## ordered Cd0.5Hg0.5Se (No. 156), biaxial ε∥ = -1%, (0001) plane
GGA-PBEsol results
volume: 28.6 Å³ per atom

## YGa2N3 (No. 8)
GGA-PBE results
volume: 14.0 Å³ per atom

## AuCdSn2 (No. 187), ordering with P-6m2 symmetry, 50% of pairs unlike
PET-OMAD-S (machine-learned potential) results
volume: 24.3 Å³ per atom

## CaAg2GeO4 (I-42m), +1.6% uniaxial strain along [100]
MACE-MPA-0 (machine-learned potential) results
volume: 16.1 Å³ per atom

## NaLi3Ta2Nb2O12 (No. 8), biaxial ε∥ = +1.5%, (001) plane
CHGNet 0.3.0+D3(BJ) (machine-learned potential) results
volume: 15.1 Å³ per atom

## V5B2Si (No. 140), biaxial ε∥ = +1%, (001) plane
GGA-PBEsol results
volume: 11.2 Å³ per atom
observed: unstrained V5B2Si (I4/mcm): volume = 11.38 Å³/atom (diffraction)

## Ga4Al2N3As3 (No. 156), biaxial ε∥ = -3%, (0001) plane
PET-MAD-S 1.6 (machine-learned potential) results
volume: 15.7 Å³ per atom

## anatase titanium dioxide (No. 141), biaxial ε∥ = -2%, (110) plane
RPBE results
volume: 11.7 Å³ per atom
observed: unstrained TiO2 (I41/amd): volume = 11.36 Å³/atom (diffraction)

## YInH6O6 (No. 174)
MACE-MPA-0 (machine-learned potential) results
volume: 9.2 Å³ per atom

## HCdOBr (P63mc)
GGA-PBE results
volume: 17.5 Å³ per atom

## WMoS2Te2 (No. 156)
rev-vdW-DF2 results
volume: 21.5 Å³ per atom

## NbRuCo2 (No. 25), [100] axis strained uniaxially by +0.5%
GGA-PBE results
volume: 13.0 Å³ per atom

## Ca3CdO4 (No. 65)
GGA-PBEsol results
volume: 13.4 Å³ per atom

## K3LaCl6 (No. 225)
vdW-DF-cx results
volume: 36.8 Å³ per atom

## SnOS (No. 198)
DFT-LDA results
volume: 15.3 Å³ per atom

## NbWS4 (No. 187), biaxial ε∥ = -0.5%, (0001) plane
GFN1-xTB (tight binding) results
volume: 16.6 Å³ per atom

## tetragonal strontium carbide (No. 139), [110] axis strained uniaxially by +1.5%
PET-OMAD-S (machine-learned potential) results
volume: 18.6 Å³ per atom
observed: unstrained SrC2 (I4/mmm): volume = 19.09 Å³/atom (diffraction)

## PbGe2C (P3m1), at 2 GPa
r2SCAN+rVV10 results
volume: 18.7 Å³ per atom

## TiTa2NbC4 (Cmmm), +0.8% biaxial strain in the (001) plane
GGA-PBE results
volume: 11.1 Å³ per atom

## rock-salt europium sulfide (No. 225), [111] axis strained uniaxially by -0.8%
GGA-PBE results
volume: 24.7 Å³ per atom
observed: unstrained EuS (Fm-3m): volume = 26.58 Å³/atom (diffraction)

## Sn2BiTaO6 (No. 225)
GGA-PBEsol results
volume: 15.2 Å³ per atom

## cubic zinc telluride
WC results
volume: 28.8 Å³ per atom
observed: volume = 28.22 Å³/atom (diffraction)

## cubic Laves phase SrPd2 (Fd-3m)
AM05 results
volume: 19.5 Å³ per atom
observed: volume = 19.77 Å³/atom (diffraction)

## TiSiO4 (P-421m)
GGA-PBEsol results
volume: 9.1 Å³ per atom

## In2GaAlO6 (No. 187), under 3 GPa
RPBE results
volume: 11.8 Å³ per atom

## HfSi2Ge3 (P3m1)
PET-OMat-S (machine-learned potential) results
volume: 24.1 Å³ per atom

## Ga4N2PAs (No. 156)
DFT-LDA results
volume: 15.8 Å³ per atom

## La4O3Se3 (No. 10)
GGA-PBEsol results
volume: 22.5 Å³ per atom

## Li3PS4 (I-42m), at 5 GPa
PET-OMAD-S (machine-learned potential) results
volume: 17.1 Å³ per atom

## bismuth selenoiodide (No. 62)
PBEsol+D3 results
volume: 31.0 Å³ per atom
observed: volume = 32.34 Å³/atom (293 K, diffraction)

## iron trigallide (No. 136)
GGA-PBEsol results
volume: 15.6 Å³ per atom
observed: volume = 16.07 Å³/atom (diffraction)

## SnPb2SiO8 (No. 35)
SevenNet-0+D3(BJ) (machine-learned potential) results
volume: 12.0 Å³ per atom